Formula, Space group, Case, Method, Remark, Result, expt.
cubic lanthanum oxide(110), "Ia-3, no. 206", -, r²SCAN+rVV10, -, surface energy 1.07 J/m², -
CuHg2AlSe4, "I-4, no. 82", -, Boltzmann equation in the hybrid HSE06, -, "share of the lattice thermal conductivity that is tunnelling between modes at 300 K by the Boltzmann equation in HSE06 8.38 %; ratio of the best direction's lattice thermal conductivity to the worst's at 300 K by the Boltzmann equation in HSE06 1.04; lattice thermal conductivity in its worst direction at 300 K by the Boltzmann equation in HSE06 1.05 W/(m K); mean width of the phonons, as a share of their frequency, in HSE06 at 300 K 4.8 %; mean lattice thermal conductivity at 300 K by the Boltzmann equation in HSE06 1.06 W/(m K)", -
Zn3TeSe2, "Cc, no. 9", -, DD-r²SCANH with spin-orbit coupling, -, calculated band gap 2.37 eV, -
Zn3BeTe4, I-42m, temperature: 300, r2SCAN, -, lattice thermal conductivity in its best direction at 300 K by the Boltzmann equation in r2SCAN 14.99 W/(m K); mean lattice thermal conductivity with one isotope of each element at 300 K by the Boltzmann equation in r2SCAN 15.19 W/(m K); share of the heat-carrying phonons' scattering that is by four-phonon collisions at 300 K by the Boltzmann equation in r2SCAN 12.9 %; free path beyond which half of the heat is carried at 300 K by the Boltzmann equation in r2SCAN 282.0 nm; lattice thermal conductivity along a at 300 K by the Boltzmann equation in r2SCAN 14.99 W/(m K); lattice thermal conductivity along b at 300 K by the Boltzmann equation in r2SCAN 14.99 W/(m K), -
CaAuCd, Pnma, -, r2SCAN, -, density 8.25 g/cm³; energy above competing phases -37 meV/atom; cohesive energy 2.86 eV/atom; states at Fermi level 0.41 per eV per atom, -
CaSn3, Pm-3m, -, linear response in PBEsol, -, electron-phonon coupling λ 0.39, -
Rb4HfS4, I-42m, -, HSE06, -, calculated band gap 3.31 eV, -
Li3BS3, Pnma, -, HSE06+D3, -, "highest vibration at Γ, without the longitudinal shift, in HSE06 893 cm⁻¹; scattering efficiency of the strongest Raman line above 50 cm⁻¹ in HSE06 109.8 10⁻⁹ per cm and steradian; share of the strongest Raman line in the spectrum's area, in HSE06 19 %; scattering efficiency of all the Raman lines above 50 cm⁻¹, longitudinal ones aside, in HSE06 576.0 10⁻⁹ per cm and steradian", -
β-copper pyroarsenate, -, -, r²SCAN+U with independent particles and r²SCAN+U's gap, -, spread of the onset of absorption between polarisations 0.06 eV; electronic permittivity by independent particles 3.88; absorption coefficient at 589 nm 0.00 per μm; limiting solar efficiency of a film 30 nm thick 4.5 %, -
CaCuAl4, Cmcm, (150) surface, r²SCAN+rVV10, -, surface energy 1.25 J/m², -
La4GeTe3(010), "Cmmm, no. 65", -, r²SCAN+rVV10, -, surface energy 0.67 J/m², -
Bi(N3)3 (bismuth triazide), "P-1, no. 2", -, r²SCANh, -, calculated least direct gap 3.35 eV; calculated band gap with spin-orbit coupling 2.76 eV; density 3.91 g/cm³; energy above competing phases 645 meV/atom, -
Mg3TeSe2(110), "Cmc21, no. 36", -, r2SCAN, -, ionization potential 6.41 eV, -
pyrochlore samarium dititanate, -, -, "r²SCAN, harmonic", -, "lowest optical phonon at Γ (negative if imaginary) by r2SCAN -36 cm⁻¹; highest phonon at Γ without the LO shift by r2SCAN 757 cm⁻¹; lowest phonon among the waves that double the cell (negative if imaginary) by r2SCAN -33 cm⁻¹; most imaginary phonon (negative, or 0 if there is none) by r2SCAN -36 cm⁻¹; top of the phonon spectrum by r2SCAN 784 cm⁻¹", -
half-Heusler TaRhSn, -, "temperature: 600, carriers: holes, doping: 19", r2SCAN, -, "longitudinal modulus, as AMSET was given it 283 GPa", -
SrTiTeO6, "P312, no. 149", -, a fit to the RPA's screening (on r²SCAN's bands), -, inverse range of the screening 1.38 Å⁻¹, -
Sc3ZrO(10-17), "R3m, no. 160", -, r2SCAN, -, surface energy 1.42 J/m², -
NdCu2Ge2, "I4/mmm, no. 139", -, r²SCAN with the coupling to phonons, -, Sommerfeld coefficient γ in r2SCAN 3.56 mJ/(mol K²), -
GdVO4, I41/a, -, r2SCAN, without scattering by spins, lattice thermal conductivity along a at 300 K by the Boltzmann equation in r2SCAN 6.73 W/(m K); lattice thermal conductivity along b at 300 K by the Boltzmann equation in r2SCAN 6.73 W/(m K); lattice thermal conductivity along c at 300 K by the Boltzmann equation in r2SCAN 5.65 W/(m K); mean lattice thermal conductivity with one isotope of each element at 300 K by the Boltzmann equation in r2SCAN 6.40 W/(m K); lattice thermal conductivity in its best direction at 300 K by the Boltzmann equation in r2SCAN 6.73 W/(m K), "GdVO4 (I41/amd): thermal conductivity = 8.5 W/(m K) (in the basal plane, 295 K, quasi-one-dimensional flash method), thermal conductivity = 12.3 W/(m K) (along c, 300 K, steady-state longitudinal heat flow)"
TlLaS2, R-3m, (0001) surface, r2SCAN, may be polar, surface energy 0.74 J/m², -
hexagonal InGaO3, "P63/mmc, no. 194", -, "HSE06, with r²SCAN's spin-orbit correction", -, calculated band gap in the photodiode 3.28 eV, -
Ba8Ca3Nb5O24, I4/mmm, -, r2SCAN, -, density 5.74 g/cm³; energy above competing phases 36 meV/atom; cohesive energy 6.24 eV/atom; states at Fermi level 0.24 per eV per atom, -
YCuTe2, "P3m1, no. 156", -, r²SCAN+rVV10, -, volume 27.7 Å³ per atom, -
ScGe3Te6, "P-1, no. 2", temperature: 300, r²SCAN+rVV10, -, lattice thermal conductivity along c at 300 K by the Boltzmann equation in r2SCAN 0.52 W/(m K), -